Calculated properties

GdAgGe (P-62m, no. 189) | PET-OMat-S (machine-learned potential) | cell volume per atom: 21.6 Å³ per atom; vs measured: volume = 20.92 Å³/atom (diffraction)
Nb2S3Se (P-6m2, no. 187), P-6m2 order with 20% unlike pairs | GFN1-xTB (tight binding) | cell volume per atom: 16.5 Å³ per atom
Ta3MoO6 (R3), -0.5% uniaxial strain along [0001] | PET-MAD-S 1.6 (machine-learned potential) | cell volume per atom: 11.3 Å³ per atom
Pb2HfTiO6 (I4mm, no. 107), at 5 GPa | CHGNet 0.3.0 (machine-learned potential) | cell volume per atom: 13.2 Å³ per atom
RuH3 (R-3c) | PET-OMat-S (machine-learned potential) | cell volume per atom: 6.4 Å³ per atom
CaPbZr2O6 (Pmm2, no. 25) | MACE-MPA-0 (machine-learned potential) | cell volume per atom: 15.0 Å³ per atom
Sn3Si5 (P3m1, no. 156) | LAK | cell volume per atom: 26.0 Å³ per atom
RhCo3Si4 (R3, no. 146) | GFN1-xTB (tight binding) | cell volume per atom: 12.2 Å³ per atom